First-principles data

| Formula | Symmetry | Case | Method | Remark | Computed band-gap energy [eV] | experiment |
|---|---|---|---|---|---|---|
| SnSi2O6 | C2 | [100] axis strained uniaxially by -1.5% | DFT-PBE | - | 3.25 | - |
| Zr3Ge3N8 | R-3m | - | HSE06@PBE | - | 2.36 | - |
| PbZnS2 | R-3m | under 4 GPa pressure | hybrid DFT (HSE06) | - | 0.60 | - |
| ordered Ti0.5Hf0.5Se2 | P-3m1 | - | r2SCAN+rVV10 | doubtful: so small a gap may close between the k-points | 0.08 | - |
| ordered Hf0.25Zr0.25Ti0.5Si2 | Amm2 | (001)-plane biaxial strain: -1% | AM05 | - | 0.00 | - |
| orthorhombic perovskite rubidium niobate | - | - | DFT (r2SCAN) | - | 2.59 | - |
| Nb2CO2 | - | atomically thin sheet, in-plane εxx = εyy = -1% | PW91 | - | 0.00 | - |
| Ca3Cd | Fm-3m | - | DFT (LDA) | - | 0.00 | - |
| Cd2SeTe | P-3m1 | - | r2SCAN+rVV10 | - | 0.00 | - |
| lead selenide | - | atomically thin sheet, uniaxial strain of +1% in the sheet plane, transverse to the shortest primitive vector, no Poisson relaxation | hybrid DFT (HSE06) | - | 1.66 | - |
| Ba2CaTi3O9 | Amm2 | (001)-plane biaxial strain: -1.5% | DFT-PBE | - | 2.33 | - |
| ordered Zr0.5Ti0.5Si2 | C2/m | (010)-plane biaxial strain: -0.5% | TPSS | - | 0.00 | - |
| Hf3Ti2Si3 | P63/mcm | - | DFT (r2SCAN) | - | 0.00 | - |
| Cu2GaAlO4 | C2/m | - | MS2 | - | 1.37 | CuAl0.5Ga0.5O2 (alloy, R-3m): band gap 2.84 eV (optical absorption) |
| ordered Cs0.5K0.5Cl | Cmcm | at the lattice parameters of CsAgCl2 | SCAN | - | 5.25 | - |
| In6AlSb7 | R3 | (0001)-plane biaxial strain: -2.4% | PW91 | - | 0.00 | - |